1. M-YTaO4 (C2/c), Cd substituting for Ta, 1 in 4: mBJ (remark: doubtful) theoretical largest spacing between adjacent energy levels near the Fermi level 2.323 eV; vs experimental value: undoped YTaO4 (C2/c): optical gap = 5.0 eV (single crystal, absorption edge from Tauc plots of polarized transmittance)
2. MgSiO3 post-perovskite: HSE06 theoretical largest spacing between adjacent energy levels near the Fermi level 7.099 eV, theoretical energy gap between occupied and unoccupied states 7.099 eV; vs experimental value: MgSiO3 (enstatite, Pbca): band gap = 8.8 eV (300 K, normal-incidence specular reflectance)
3. ordered W0.25Mo0.75S0.25Se1.75 (Pm), neutral Se vacancy defect (v_Se) (site 7 of 7), 24-site supercell: HSE06 theoretical largest spacing between adjacent energy levels near the Fermi level 0.826 eV, theoretical energy gap between occupied and unoccupied states 0.826 eV
4. CsKMg2Sb2 (P4mm), neutral Cs vacancy, 24-atom cell: PBEsol theoretical largest spacing between adjacent energy levels near the Fermi level 1.187 eV, theoretical energy gap between occupied and unoccupied states 0.000 eV
5. BaLaZnNbO6 (P1), neutral O vacancy defect (v_O) (site 1 of 6), 40-site supercell: DD-RSH-CAM+SOC theoretical largest spacing between adjacent energy levels near the Fermi level 3.183 eV, theoretical energy gap between occupied and unoccupied states 3.183 eV
6. Na3VBr6 (C2), neutral Br vacancy defect (Va_Br) (site 2 of 3), 30-site supercell: HSEsol (remark: doubtful) theoretical largest spacing between adjacent energy levels near the Fermi level 1.671 eV
7. YPS (Pnma), Te substituting for S (site 2 of 2), 1 in 16: HSE06 theoretical largest spacing between adjacent energy levels near the Fermi level 0.875 eV, theoretical energy gap between occupied and unoccupied states 0.875 eV
8. thortveitite-type Sc2Si2O7, Pd at the Sc position (Pd_Sc), 10% Pd doping: PBEsol (remark: doubtful) theoretical largest spacing between adjacent energy levels near the Fermi level 2.205 eV
9. ordered In0.25Ga0.5Al0.25As (P-42m), Mg at the In position (Mg_In), 1 of 4 replaced: PBEsol theoretical largest spacing between adjacent energy levels near the Fermi level 0.510 eV, theoretical energy gap between occupied and unoccupied states 0.000 eV
10. HP3-SiS2, Cr at the Si position (Cr_Si), 1 of 8 replaced: r2SCAN theoretical largest spacing between adjacent energy levels near the Fermi level 1.345 eV, theoretical energy gap between occupied and unoccupied states 0.099 eV
11. ordered Mg0.2Zn0.8O (R3m), Cl at the O position (Cl_O) (site 2 of 5), 1 of 20 replaced: r2SCAN theoretical largest spacing between adjacent energy levels near the Fermi level 1.259 eV, theoretical energy gap between occupied and unoccupied states 0.000 eV; vs experimental value: Mg0.2Zn0.8O (alloy, wurtzite, P63mc): optical gap = 3.75 eV (film, 300 K, nominal composition, Mg fraction 0.1725 by EDX, Tauc plot of absorption)
12. In2AlBP4 (Amm2), Zn at the Al position (Zn_Al), 1 of 4 replaced: HSE06 theoretical largest spacing between adjacent energy levels near the Fermi level 0.884 eV, theoretical energy gap between occupied and unoccupied states 0.000 eV
13. H2Cu3O2F4 (P21/c), S at the O position (S_O), 1 of 8 replaced: HSE06 (remark: not the ground state; doubtful) theoretical largest spacing between adjacent energy levels near the Fermi level 3.437 eV, theoretical energy gap between occupied and unoccupied states 3.437 eV, total spin moment per cell 10 μ_B, highest spin moment of any atom 0.801 μ_B
14. LaPO4 (P21/c): HISS theoretical largest spacing between adjacent energy levels near the Fermi level 8.494 eV, theoretical energy gap between occupied and unoccupied states 8.494 eV; vs experimental value: band gap = 8.7 eV
15. ordered Cd0.875Hg0.125Se0.875Te0.125 (P3m1), Au at the Cd position (Au_Cd) (site 1 of 7), 1 of 21 replaced: SOGGA11 theoretical largest spacing between adjacent energy levels near the Fermi level 0.941 eV, theoretical energy gap between occupied and unoccupied states 0.000 eV
16. AgZrPO5 (C2/c), As at the P position (As_P), 1 of 4 replaced: PBEsol theoretical largest spacing between adjacent energy levels near the Fermi level 2.646 eV, theoretical energy gap between occupied and unoccupied states 2.646 eV
17. LaSe2 (P21/c), Te at the Se position (Te_Se) (next to 1 Se), 1 of 16 replaced: HSE06 theoretical largest spacing between adjacent energy levels near the Fermi level 0.556 eV, theoretical energy gap between occupied and unoccupied states 0.556 eV; vs experimental value: LaSe2 (P21/c): band gap = 1.06 eV (film, optical transmission)
18. HgZn2S2Te (P3m1), neutral Hg vacancy defect (v_Hg), 24-site supercell: HSE06 theoretical largest spacing between adjacent energy levels near the Fermi level 1.377 eV, theoretical energy gap between occupied and unoccupied states 0.000 eV
19. Bi2Al4O9 (Pbam), Cd substituting for Al (6-fold site), 1 in 8: r²SCAN0 (remark: doubtful) theoretical largest spacing between adjacent energy levels near the Fermi level 3.700 eV, total spin moment per cell 0.000 μ_B, highest spin moment of any atom 0.000 μ_B
20. Li6S2Se (C2/m), As at the S position (As_S), 1 of 8 replaced: HSE06 theoretical largest spacing between adjacent energy levels near the Fermi level 2.553 eV, theoretical energy gap between occupied and unoccupied states 0.000 eV, total spin moment per cell 1 μ_B, highest spin moment of any atom 0.344 μ_B
21. Li2ScRhO4 (P2/m), Cd substituting for Li (site 2 of 2), 1 in 8: TPSSh theoretical largest spacing between adjacent energy levels near the Fermi level 2.175 eV, theoretical energy gap between occupied and unoccupied states 0.000 eV
22. NaBaIrH6 (F-43m), neutral Ba vacancy defect (v_Ba), 72-site supercell: LDA theoretical largest spacing between adjacent energy levels near the Fermi level 2.863 eV, theoretical energy gap between occupied and unoccupied states 0.000 eV
23. RbBeI3 (C2/m), Br substituting for I (3-fold site), 1 in 18: HSE06 theoretical largest spacing between adjacent energy levels near the Fermi level 4.907 eV, theoretical energy gap between occupied and unoccupied states 4.907 eV
24. ZnCd3Se4 (P-43m), neutral Zn-on-Cd antisite, 32-atom cell: PBE0@PBE theoretical largest spacing between adjacent energy levels near the Fermi level 2.186 eV, theoretical energy gap between occupied and unoccupied states 2.186 eV